{"compound": "Ge2 La3 Ni2(111)", "space_group": "No. 57", "system": "without spin polarization", "method": "GGA-PBEsol", "work function Φ [eV]": 2.75}
{"compound": "La3Ni2In7", "space_group": "Cmmm", "method": "r²SCAN", "mean atomic volume [Å3/atom]": 25.0}
{"compound": "CaFeO(AsO4)", "space_group": "P-1", "method": "r2SCAN+U", "maximum on-site magnetic moment [μ_B]": 3.83, "μ_0M [T]": 0.00, "lowest energy among non-FM spin configurations, referenced to FM [meV per magnetic atom]": -140}
{"compound": "Ga2VO4", "space_group": "P4122", "method": "r2SCAN+U+rVV10", "heat of formation [eV/atom]": -2.20}
{"compound": "Heusler Fe2TiGa", "method": "OFR2", "mean atomic volume [Å3/atom]": 11.9, "measured": "volume = 12.54 Å³/atom (diffraction)"}
{"compound": "Al1 Na1 Se2", "space_group": "No. 140", "method": "diffusion Monte Carlo on cohesion (with LDA's fixed nodes)", "DMC cohesive energy [eV/atom]": 3.71}
{"compound": "Al2 O3", "space_group": "No. 60", "method": "r2SCANh", "calculated smallest direct gap [eV]": 7.58, "mass density [g cm⁻³]": 4.11, "ΔE vs. competing phases [meV/atom]": 104, "measured": "Al2 O3 (R-3c): band gap = 8.8 eV; Al2 O3 (phase not stated): density = 4 g/cm³ (fiber)"}
{"compound": "Ba1 Pt1 Si1", "space_group": "No. 198", "method": "r²SCAN", "mass density [g cm⁻³]": 8.04, "ΔE vs. competing phases [meV/atom]": -170, "energy of cohesion [eV/atom]": 5.21, "total density of states (TDOS) at E_F [per eV per atom]": 0.20}
{"compound": "Hg2P2O7·2H2O", "space_group": "P-1", "method": "r2SCAN+rVV10", "shear modulus μ [GPa]": 20, "Young's modulus of elasticity [GPa]": 53}
{"compound": "B4 Mn2 V1", "space_group": "No. 71", "method": "r²SCAN", "net magnetic moment μ [μB/atom]": 0.65}
{"compound": "As2 Ge1 Mg1", "space_group": "No. 122", "method": "DD-r2SCANH with spin-orbit coupling", "minimum direct energy gap less the fundamental gap with the dielectric-dependent hybrid DD-r²SCANH [eV]": 0.00}
{"compound": "Ga1 O4 Sb1", "space_group": "No. 65", "method": "derived from the RPA on formation and cohesion (on r2SCAN's orbitals)", "ΔE_f per O atom (RPA) [eV]": -2.73}
{"compound": "La3 Mg3 Ni2", "space_group": "No. 12", "method": "r²SCAN", "net magnetic moment μ [μB/atom]": 0.00}
{"compound": "La2Mn3ZnGe4", "space_group": "P-4m2", "method": "r²SCAN", "heat of formation [eV/atom]": -0.63}
{"compound": "Ag1 Ga1 Mg2 Se4", "space_group": "No. 121", "method": "r2SCAN+rVV10", "mean atomic volume [Å3/atom]": 25.2}
{"compound": "chalcopyrite CuAlTe2", "method": "HSE06", "calculated smallest direct gap [eV]": 2.27, "measured": "band gap = 2.06 eV"}
{"compound": "S8 Sb4 Si1", "space_group": "No. 216", "method": "r2SCAN+rVV10", "heat of formation [eV/atom]": -0.36}
{"compound": "inverse spinel NiAl2O4", "space_group": "No. 74", "method": "r2SCAN+U", "bulk modulus [GPa]": 208}
{"compound": "La5Ge6", "space_group": "Cmmm", "method": "r²SCAN", "mass density [g cm⁻³]": 6.52, "ΔE vs. competing phases [meV/atom]": 33, "energy of cohesion [eV/atom]": 4.78, "total density of states (TDOS) at E_F [per eV per atom]": 0.59}
{"compound": "As2 Fe1 Sc6(21-30)", "space_group": "No. 189", "system": "without spin polarization", "method": "GGA-PBEsol", "surface formation energy [J m⁻²]": 1.22}
{"compound": "Ti1 W3", "space_group": "No. 71", "method": "r²SCAN", "net magnetic moment μ [μB/atom]": 0.00}
{"compound": "Ir1 O4 Sr1", "space_group": "No. 15", "method": "r²SCAN", "maximum on-site magnetic moment [μ_B]": 0.92, "μ_0M [T]": 0.00, "lowest energy among non-FM spin configurations, referenced to FM [meV per magnetic atom]": -146}
{"compound": "Co2 Ga3 Mn1", "space_group": "No. 164", "method": "r²SCAN", "net magnetic moment μ [μB/atom]": 0.83}
{"compound": "Bi3 O6 Sc1", "space_group": "No. 206", "method": "r²SCAN", "mass density [g cm⁻³]": 8.09, "ΔE vs. competing phases [meV/atom]": 123, "energy of cohesion [eV/atom]": 4.60}
{"compound": "Zr2Fe3Ga", "space_group": "P63/mmc", "method": "r2SCAN+DMFT at 600 K with a fixed double counting", "magnetic-ion PDOS normalized to the total DOS at the poorer DMFT gap edge (0 when the gap is absent or determined by a wide band) [%]": 0.00}
{"compound": "Ba1 F8 Sc2", "space_group": "No. 5", "method": "r²SCAN", "net magnetic moment μ [μB/atom]": 0.00}
{"compound": "Cu2 Hg1 S2 Si1 Te2", "space_group": "No. 5", "method": "HSE06", "calculated E_gap [eV]": 1.01}
{"compound": "C3 Mo2 Zr2", "space_group": "No. 12", "method": "PBEsol+DMFT at 600 K with a fixed double counting, paramagnetic", "band gap of the paramagnetic state from DMFT [eV]": 0.0, "DMFT mass enhancement": 1.08, "Sommerfeld constant per formula unit calculated within DMFT [mJ/(mol K²)]": 8.6, "largest equal-time local moment ⟨m_z²⟩^(1/2) from dynamical mean-field theory (DMFT) [μ_B]": 1.74, "largest long-time local moment (z component, paramagnetic DMFT) [μ_B]": 0.13}
{"compound": "Ni2 O9 V4", "space_group": "No. 15", "method": "r2SCAN+U+rVV10", "maximum on-site magnetic moment [μ_B]": 1.65, "μ_0M [T]": 0.00, "lowest energy among non-FM spin configurations, referenced to FM [meV per magnetic atom]": -27}
{"compound": "Co4 Ge6 Sc1", "space_group": "No. 166", "method": "r²SCAN", "maximum on-site magnetic moment [μ_B]": 1.24, "μ_0M [T]": 0.00, "magnitude of the spin polarisation P at the Fermi energy [%]": 0.00, "lowest energy among non-FM spin configurations, referenced to FM [meV per magnetic atom]": -28}
{"compound": "thortveitite (Sc2Si2O7)", "method": "r²SCAN", "mass density [g cm⁻³]": 3.39, "ΔE vs. competing phases [meV/atom]": -31, "energy of cohesion [eV/atom]": 6.83, "measured": "density = 3.3 g/cm³ (thortveitite)"}
{"compound": "Ca1 Pb3 Te4", "space_group": "No. 65", "method": "HSE06", "HSE06 bulk modulus [GPa]": 41, "modulus of rigidity from HSE06 [GPa]": 25, "Young's modulus calculated with HSE06 [GPa]": 62}